Crystal, Symmetry, System, Theory, Result, lab value
Pd₄Ge, P1̄, -, HSE06, density of states N(E) averaged over approximately EF ± 0.2 eV 0.357 states/eV per atom, -
Cu₄Cl₂IBr, I4̄, -, ωB97X, theoretical smallest direct gap 6.987 eV, -
MgZrCoIn, F4̄3m, -, optB86b-vdW, theoretical smallest direct gap 0.977 eV, -
TiPt₂S₂Se₄, Cm, under +4.5% shear between [100] and [010], HSE06+D3, theoretical smallest direct gap 1.442 eV; strain energy 5.134 meV atom⁻¹; shearing stress 1.679 GPa, -
Mg₂Ge₅ZnO₈, P4mm, at 0.5 gigapascals, r²SCAN+rVV10, median optical excitation energy 5.602 eV, -
VSi₂, Fm3̄m, -, r2SCAN, cell volume per atom 16.0 Å³/atom, VSi2 (P6422): volume = 12.82 Å³/atom (diffraction)
Cd₃SnTe₃S, Cm, at the lattice parameters of Pb₃SnTe₃S, r2SCAN, theoretical smallest direct gap 0.823 eV, -
KHgNO₃Cl₂, P6₃/mmc, -, SevenNet-l3i5 (machine-learned potential), K0 14 GPa, -
HfGe₂Si₃N₈, Cc, -, r2SCAN, calculated density 5.109 g/cm3; average nearest-neighbour interatomic distance 1.769 angstrom; unit-cell edge length a 8.050 angstrom; lattice parameter b 14.19 angstrom; unit-cell parameter c 5.921 angstrom; conventional-cell β 91.42 degrees, -
Mn4OsGa, C2/m, -, PET-OMat-S (machine-learned potential), K0 154 GPa, -
InGa3Al4N8, P3m1, +1.5% uniaxial strain along [0001], r2SCAN, CBM effective mass 0.32 m0, -
BaSrHgGe, F4̄3m, -, BEEF-vdW, lowest Γ-point phonon frequency excluding acoustic modes (imaginary reported as negative) 58.78 cm^-1, -